First-principles data

## InAl3Sb2P2 in P3m1, +0.5% uniaxial strain along [1-100]
revTPSS results
V/N: 26.2 Å3/atom

## SnTe in Pnma, orthorhombic
rVV10 results
V/N: 34.1 Å3/atom
experiment: SnTe (Fm-3m): volume 31.45 Å³/atom (diffraction)

## InGa3BAs5 in Cm
r2SCAN results
V/N: 21.7 Å3/atom

## Mg3Pd6Ag2Au in C2/m, monoclinic
EAM (force field) results
remark: doubtful: it relaxed to a cell whose proportions differ from the given one's by over 8%
V/N: 16.6 Å3/atom

## MgK2ZnH5F in I4mm, tetragonal
PBEsol results
V/N: 12.1 Å3/atom

## Sc2InN3 in Immm, orthorhombic, at 15 GPa
BEEF-vdW results
V/N: 11.3 Å3/atom

## Ga2Al2N3As in P3m1, trigonal
r2SCAN results
V/N: 13.2 Å3/atom

## Cs2CaCdBi2 in P-4m2
PBEsol results
V/N: 39.8 Å3/atom